First-principles data

| Crystal | Symmetry | System | Theory | Remark | Result | expt. |
|---|---|---|---|---|---|---|
| VMoN2 | P-3m1 | - | DFT-PBEsol | - | cell volume per atom 9.1 Å³ per atom | - |
| rock-salt PbSe | Fm-3m | - | DFT-PBE | - | bulk modulus B 47 GPa | bulk modulus 47.9 GPa (rock salt, 298 K, high-pressure neutron powder diffraction) |
| MoFe2B4 | Immm | +2.25% biaxial strain in the (100) plane | PET-OMat-S (machine-learned potential) | - | cell volume per atom 8.5 Å³ per atom | unstrained MoFe2B4 (Immm): volume 8.47 Å³/atom (diffraction) |
| Sn4S5Se3 | Cm | -2.4% biaxial strain in the (001) plane, other dimensions held | DFT-PBEsol | - | mean NN distance 2.588 Å; min. Sn–1NN distance 2.548 Å; longest center-to-vertex distance in the Sn coordination polyhedron 2.683 Å | - |
| Fe3Co2Ni | Cmmm | +0.75% biaxial strain in the (010) plane | DFT-PBE | - | cell volume per atom 11.6 Å³ per atom | - |
| WS2 | P63/mmc | -1.5% biaxial strain in the (0001) plane | PBE+D3(BJ) | - | a-axis length 3.106 Å; c lattice constant 12.19 Å; ρ_calc 8.084 g/cm^3; mean NN distance 2.398 Å; min. W–1NN distance 2.398 Å; longest center-to-vertex distance in the W coordination polyhedron 2.398 Å | unstrained WS2 (P63/mmc): a = 3.159 Å (synchrotron powder XRD); unstrained WS2 (tungstenite, hexagonal, P63/mmc): density 7.5 g/cm³ (283 K) |
| Pb2HfZrO6 | I4mm | - | DFT (r2SCAN) | - | cell volume per atom 14.4 Å³ per atom | - |
| VGe2Sb | P3m1 | - | r2SCAN+D3(BJ) | - | a-axis length 3.913 Å; c lattice constant 20.41 Å; ρ_calc 5.854 g/cm^3; mean NN distance 2.560 Å; min. Ge–1NN distance 2.416 Å; longest center-to-vertex distance in the Ge coordination polyhedron 2.792 Å | - |
| YSc2In2N5 | R-3m | -0.5% biaxial strain in the (11-20) plane | DFT-PBEsol | doubtful | CBM effective mass 0.57 m_0 | - |
| TlSe-type TlInS2 | I4/mcm | +4.5% shear strain between [001] and [100] | DFT-PBEsol | - | calculated band-gap energy 0.65 eV | unstrained TlInS2 (monoclinic layered, C2/c): band gap 2.23 eV (300 K, optical measurements) |
| Ti2Pt2GeSi | Pmn21 | +1% uniaxial strain along [010] | DFT (r2SCAN) | - | ΔE vs. the undeformed cell 0.811 meV per atom; applied uniaxial stress (σ > 0 for tension) 1.867 GPa | - |
| SiC | P3m1 | - | PET-OMat-S (machine-learned potential) | - | E_f 0.28 eV per atom | SiC (phase not stated): formation enthalpy -65.3 kJ/mol, or -0.338 eV/atom (298 K, marked uncertain) |
| ZrV3N4 | Pm-3m | - | DFT-PBEsol | doubtful | elastic stiffness constant C11 651.4 GPa | - |
| cubic GaP | - | - | DFT (r2SCAN) | - | cell volume per atom 20.6 Å³ per atom | volume 20.24 Å³/atom (diffraction) |
| TaNb3Co12 | Pmm2 | - | DFT-PBEsol | - | cell volume per atom 11.6 Å³ per atom | - |
| LaYO3 | P3m1 | - | DFT-PBE | - | calculated band-gap energy 4.00 eV | - |
| CsFeAs3O9 | P-6c2 | - | DFT (r2SCAN) | - | maximum site-projected spin moment 3.940 μ_B | - |
| Rb2TeCl3Br3 | R3m | +1.5% uniaxial strain along [11-20] | DFT-PBEsol | doubtful | hole eff. mass (directional harmonic avg.) 1.956 m_0 | - |
| ZrTi3O8 | Cmmm | - | MACE-MPA-0 (machine-learned potential) | - | cell volume per atom 11.3 Å³ per atom | - |
| CoAgSi2As2 | R3m | - | DFT-PBE | - | cell volume per atom 17.3 Å³ per atom | - |
| ThAu2 | P6/mmm | - | MACE-MPA-0 (machine-learned potential) | - | frequency of the lowest Γ-point optical mode (negative values denote imaginary frequencies) 49.44 cm⁻¹ | - |
| NiFe | Pm-3m | - | DFT-PBE | doubtful: it includes the strain energy of another functional's geometry | E_f 0.09 eV per atom | - |
| CdHg4ZnS6 | Cm | - | PET-OMat-S (machine-learned potential) | without LO-TO splitting | highest phonon wavenumber at q = 0 (without LO–TO splitting) 281 cm⁻¹ | - |
| low-temperature Li3AsO4 | - | -1.2% uniaxial strain along [001] | PET-OMAD-S (machine-learned potential) | - | cell volume per atom 10.5 Å³ per atom | - |